RhMoTi2 in Pm-3m
functional: MACE-MPA-0 (machine-learned potential)
volume: 15.2 Å³/atom

RuSrBa2Se6 in I4/m
functional: mBEEF
remark: doubtful: the gap is so narrow that the bands may be crossed or inverted
theoretical smallest direct gap: 0.312 eV

In8IrLa2 in P4/mmm
functional: PET-MAD-S 1.6 (machine-learned potential)
volume: 24.9 Å³/atom
measured: volume 24.79 Å³/atom (293 K, diffraction)

B27-titanium monoboride, (010) plane strained biaxially by -2.4%
functional: rVV10
density of states within about 0.2 eV of the Fermi level: 0.498 states/eV per atom
energy relative to the unstrained cell: 20.52 meV/atom
mean in-plane stress, positive in tension: -13.41 GPa